compound	symmetry	case	measured	theory	result
Mn2Zn5	C2/c	-	-	r2SCAN	K_0 91 GPa
Al2MgTe4	I-4	(110) facet	-	r2SCAN	γ_surf 0.46 J/m^2
2H-GaAs	-	-	GaAs (F-43m): density 5.31 g/cm³ (crystalline), cohesive energy 3.26 eV per atom (printed per chemical bond, four bonds per atom pair)	r²SCAN+rVV10	density ρ 5.34 g cm⁻³; energy above the convex hull of competing phases 12 meV atom⁻¹; cohesive energy of the solid 3.48 eV atom⁻¹
Fe2CoGa	F-43m	-	Fe2CoGa (Fm-3m): volume 11.99 Å³/atom (diffraction)	r2SCAN	volume per atom 11.8 Å³ per atom
Os5TaHf4	P4/mmm	-	-	r2SCAN	calculated E_g 0.00 eV
Ba3SrSb2O9	P-1	-	-	r2SCAN	G 32 GPa; Young's modulus (Y) 85 GPa
rhombohedral FeBiO3	R3c	-	spontaneous polarisation 100 μC/cm² (distorted perovskite, approximate)	r²SCAN, at 0 K, by one route	spontaneous polarization 107.3 μC/cm2
Ta2ZrC3	Immm	-	-	r2SCAN	calculated E_g 0.00 eV
ZrCu5	F-43m	-	-	r2SCAN	formation energy per atom -0.14 eV atom⁻¹
InCo4Ge3	R3	(10-11) facet	-	r2SCAN	γ_surf 1.14 J/m^2
PbErH	P4/nmm	-	-	r²SCAN+rVV10	formation energy per atom -0.54 eV atom⁻¹
HfV2Ga4	I4/mmm	-	-	r2SCAN	max. atomic moment 1.38 μB; magnetization 0.00 T; abs(P(E_F)) 0.00 %; magnetic energy difference ΔE = E_other − E_FM (lowest-energy other order) -94 meV per magnetic atom
Nb3MnS6	P6_322	-	-	r²SCAN+rVV10	magnetization M 0.43 μB per atom
AlZnSbTe	P3m1	-	-	r²SCAN+rVV10	formation energy per atom -0.37 eV atom⁻¹
Pd2Mn	Pnma	double counting: fixed, kelvin: 600	-	r²SCAN+DMFT at 600 K with a fixed double counting	spectral weight on magnetic ions normalised to the total at the poorer edge of the DMFT energy gap, assigned 0 if there is no gap or a broad band sets it 0.00 %
CuPd2Ti2	Cmcm	-	-	r2SCAN	volume per atom 14.9 Å³ per atom